At the DFT-r2SCAN level, copper iron selenide (space group P-42m) (remark: not the ground state) shows a density of states within about 0.2 eV of the Fermi level of 0.578 states/eV per atom, a spin polarisation near the Fermi level of -15.17 % and a largest spin moment on one atom of 3.154 μB.

According to DFT-PBEsol, PbHgTe2 (space group R-3m) has a volume of 30.1 Å³ per atom.

According to DFT-r2SCAN, KRbInLiCl6 (space group F-43m) has a mean electron effective mass of 0.55 electron masses.

According to WC, BaSnGe3O9 (space group P-6c2) (under 4 GPa) has a mean electron effective mass of 0.41 electron masses.

At the DFT-r2SCAN level, strontium titanate (space group P63/mmc) (+2% uniaxial deformation along [1-100], cell otherwise fixed) shows a hole mass (harmonic mean over directions) of 1.599 m_e, an energy relative to the unstrained cell of 3.937 meV/atom and a uniaxial stress, positive in tension of 5.069 GPa.

According to DFT-PBEsol, rock-salt indium nitride (space group Fm-3m) (-0.8% strain applied along the [001] axis) has a volume of 12.8 Å³ per atom. Measurements on unstrained InN (P63mc) find a volume of 15.39 Å³/atom (diffraction).

At the DFT-PBEsol level, NbPI (space group P-6m2) shows a density of states within about 0.4 eV of the Fermi level of 0.559 states/eV per atom.

At the DFT-PBE level, PbMgS2 (space group I4/mcm) shows a volume of 22.3 Å³ per atom.

According to GW (G₀W₀@PBE), ordered Sn0.25Si0.75 (space group R3m) has a calculated band gap of 0.60 eV.

At the PET-OMat-S (machine-learned potential) level, ordered K0.5Rb0.5SnI3 (space group P4/mmm) shows a formation energy of -0.99 eV per atom.

According to DFT-PBEsol, ordered Al0.5Ga1.5O3 (space group Cm) (ε_biax = +1% in the (010) plane) (remark: doubtful) has a hole mass (harmonic mean over directions) of 3.296 m_e.

According to DFT-r2SCAN, ordered Mg0.5Zn0.5F2 (space group Cmmm) (remark: doubtful) has a hole mass (harmonic mean over directions) of 2.286 m_e.

According to DFT-PBEsol, ordered Ge0.75Si0.25 (space group R3m) (ε_biax = -1.2% in the (11-20) plane) has an energy relative to the unstrained cell of 3.538 meV/atom and a mean in-plane stress, positive in tension of -2.131 GPa.

At the DFT-PBE level, Hf4CN3 (space group Pm-3m) shows a density of states within about 0.2 eV of the Fermi level of 0.265 states/eV per atom.

At the PBEsol+D3 level, ordered Ga0.5Al0.5N (space group P3m1) (-2% strain applied along the [1-100] axis) shows a hole mass (harmonic mean over directions) of 0.580 m_e.

At the DFT-PBE level, Ti4CoAl7 (space group Imm2) shows a density of states within about 0.4 eV of the Fermi level of 0.626 states/eV per atom.